We ran CHGNet 0.3.0 (machine-learned potential) on wurtzite cadmium(II) telluride (space group No. 186) ([0001] axis strained uniaxially by +1%) and found that its volume is 36.6 Å³/atom. When unstrained CdTe (F-43m) is measured, the volume is 34.01 Å³/atom (diffraction).
When Ru2NiAl2 (space group No. 107) is calculated with DFT-HSE06, the volume is 12.7 Å³/atom.
We ran DFT-r2SCAN on zirconium orthogermanate (ZrGeO4) (space group No. 65) (-0.8% (010) biaxial strain) and found that its volume is 11.0 Å³/atom. As measured, unstrained ZrGeO4 (I41/a) has a volume of 10.41 Å³/atom (diffraction).
When Mo3AlNi2 (space group No. 156) is calculated with HISS, the volume is 13.7 Å³/atom.
When Bi3SbS4Br4 (space group No. 1) (-1.2% (100) biaxial strain) is calculated with SevenNet-0+D3(BJ) (machine-learned potential), the volume is 26.7 Å³/atom.
When MgZnGeSe4 (space group I-4) is calculated with PET-MAD-S 1.6 (machine-learned potential), the volume is 26.0 Å³/atom.
When YTa3Al8 (space group No. 160) is calculated with DFT-PBEsol, the volume is 16.5 Å³/atom.
When HfInSeS (space group No. 160) is calculated with DFT-HSE06, the volume is 24.9 Å³/atom.
When K3Zn2F7 (space group No. 139) (+1.6% (100) biaxial strain) is calculated with DFT-PBEsol, the volume is 14.8 Å³/atom. When unstrained K3Zn2F7 (I4/mmm) is measured, the volume is 14.60 Å³/atom (diffraction).
We ran DFT-r2SCAN on tellurium (Te) (space group No. 148) and found that its volume is 37.1 Å³/atom. Experimentally, Te (P3121) has a volume of 33.99 Å³/atom (diffraction).
We ran HSE06+D3(BJ) on Pd5SnSe2 (space group No. 139) (-1.5% (001) biaxial strain) and found that its volume is 16.5 Å³/atom.
We ran DFT-r2SCAN on PdCuAsSe (space group No. 129) and found that its volume is 22.0 Å³/atom.
When Ni3CuAl2 (space group P3m1) is calculated with EAM (force field) (remark: doubtful: it relaxed to a cell whose proportions differ from the given one's by over 8%), the volume is 12.8 Å³/atom.
When CaCu2SiP (space group No. 107) is calculated with PET-OMat-S (machine-learned potential), the volume is 15.9 Å³/atom.
When lutetium(III) phosphate (LuPO4) (space group No. 125) is calculated with AM05, the volume is 10.4 Å³/atom. When LuPO4 (I41/amd) is measured, the volume is 11.40 Å³/atom (diffraction).
We ran DFT-r2SCAN on MnGa (space group No. 63) and found that its volume is 14.7 Å³/atom.
When BaMgIn2 (space group No. 225) is calculated with vdW-DF-cx, the volume is 29.8 Å³/atom.
When BaLaAu2Zn2 (space group No. 164) is calculated with r²SCAN+SOC, the volume is 25.5 Å³/atom.
We ran DFT-PBEsol on strontium carbonate (SrCO3) (space group No. 160) and found that its volume is 12.7 Å³/atom. In experiments on SrCO3 (Pnma), the volume is 12.84 Å³/atom (diffraction).
When SbRuO3 (space group R3c) is calculated with vdW-DF-cx, the volume is 11.5 Å³/atom.
When HfTaCu (space group No. 107) is calculated with DFT-r2SCAN, the volume is 17.3 Å³/atom.
We ran DFT-HSE06 on FrPtF6 (space group No. 166) (remark: doubtful: the cell isn't fully relaxed) and found that its volume is 20.4 Å³/atom.
When Al3NP2 (space group P3m1) is calculated with optB88-vdW, the volume is 17.5 Å³/atom.
When Al4NPAs2 (space group No. 111) (+1% (001) biaxial strain) is calculated with GFN1-xTB (tight binding), the volume is 19.0 Å³/atom.
When WRuPtNi (space group No. 119) is calculated with DFT-PBEsol, the volume is 13.6 Å³/atom.
When SrBa (space group No. 221) is calculated with r²SCAN+D3(BJ)+SOC, the volume is 59.3 Å³/atom.
When α-manganese monoselenide is calculated with MACE-MPA-0 (machine-learned potential) (remark: not the ground state), the volume is 20.1 Å³/atom. As measured, it has a volume of 20.66 Å³/atom (diffraction).
We ran LAK on dimagnesium germanide (Mg2Ge) (space group No. 129) and found that its volume is 20.5 Å³/atom.
When In2BP3 (space group I-4m2) (+3% uniaxial strain along [001]) is calculated with SOGGA, the volume is 20.0 Å³/atom.
We ran PET-OMAD-S (machine-learned potential) on Na2CaGeCl6 (space group No. 146) (-1.5% (0001) biaxial strain) and found that its volume is 25.1 Å³/atom.
When ZrPt3Si2 (space group No. 191) is calculated with PET-OMat-S (machine-learned potential), the volume is 16.4 Å³/atom.
We ran DFT-PBEsol on K2SCl6 (space group C2/m) and found that its volume is 25.0 Å³/atom.